DFT results

Cu4Al3 (C2/m) by DFT-HSE06 → theoretical energy band gap 0.00 eV [experimental value: Cu4Al3 (monoclinic): band gap 0 eV (metallic, no gap)]
RbSc2TlSe4 (P-6m2), lattice fixed to that of RbY2TlSe4 by DFT-r2SCAN → theoretical energy band gap 1.61 eV
Cs2KTbCl6 (Fm-3m) by r2SCAN50 → theoretical energy band gap 9.40 eV
MgHgZn4Te6 (P3m1) by DFT-HSE06 → theoretical energy band gap 1.38 eV
antiperovskite Ba3SnO, under biaxial strain of +1.2% in the (110) plane by DFT (LDA) → theoretical energy band gap 0.00 eV
LiVPtCd (F-43m) by DFT (LDA) → theoretical energy band gap 0.19 eV
Hf2MoS6 (R-3), under an applied pressure of 2 GPa by rev-vdW-DF2 → theoretical energy band gap 0.00 eV
Co6Li2CdSi3 (Cmmm) by PBEsol+DMFT → theoretical energy band gap 0.00 eV
Fe2Pt (P-3m1), under an applied pressure of 5 GPa by DFT-PBEsol → theoretical energy band gap 0.00 eV
AgCu2Sn4 (C2/m) by DFT-HSE06 → theoretical energy band gap 0.00 eV
Ag2CoSnS4 (I-4) by DFT-HSE06 → theoretical energy band gap 2.04 eV
Hf2Co3Ge (P6_3/mmc) by DFT-HSE06 → theoretical energy band gap 0.00 eV
PbHg2ZnSe4 (R3m) by PBEsol0 → theoretical energy band gap 1.42 eV
PbZn2O3 (Immm), on the lattice of BaZn2O3 by DFT-r2SCAN → theoretical energy band gap 1.73 eV
Sn3Bi2Se3Te3 (C2/m), under biaxial strain of +2% in the (010) plane by DFT-r2SCAN → theoretical energy band gap 0.00 eV
Ga4TeS3 (C2/m), P1 configuration, 50% heteroatomic pairs by HSE06+D3(BJ) → theoretical energy band gap 1.87 eV
Cs2Ba2STe2 (C2/m) by CAM-B3LYP → theoretical energy band gap 5.41 eV
NpRu2Si2 (I4/mmm) by DFT-HSE06 → theoretical energy band gap 0.00 eV
chlorine (Cmce), +2.25% [100] uniaxial strain, lateral dimensions fixed by GW (G₀W₀@HSE06) → theoretical energy band gap 7.02 eV
GaInAl2N4 (C2/m), +1.5% axial strain in the [001] direction by GLLB-SC → theoretical energy band gap 3.96 eV
Zn7Cu (Fmmm), under biaxial strain of -4.5% in the (010) plane by DFT-HSE06 → theoretical energy band gap 0.00 eV
fergusonite gadolinium niobate, -2% axial strain in the [010] direction by DFT-PBEsol → theoretical energy band gap 3.33 eV [experimental value: unstrained GdNbO4 (monoclinic fergusonite, C2/c): band gap 4.93 eV (powder, UV-vis diffuse reflectance)]
La2C2N4O (C2/c) by r2SCAN+rVV10 → theoretical energy band gap 3.68 eV
Nb3CrN4 (R-3m) by DFT-r2SCAN → theoretical energy band gap 0.00 eV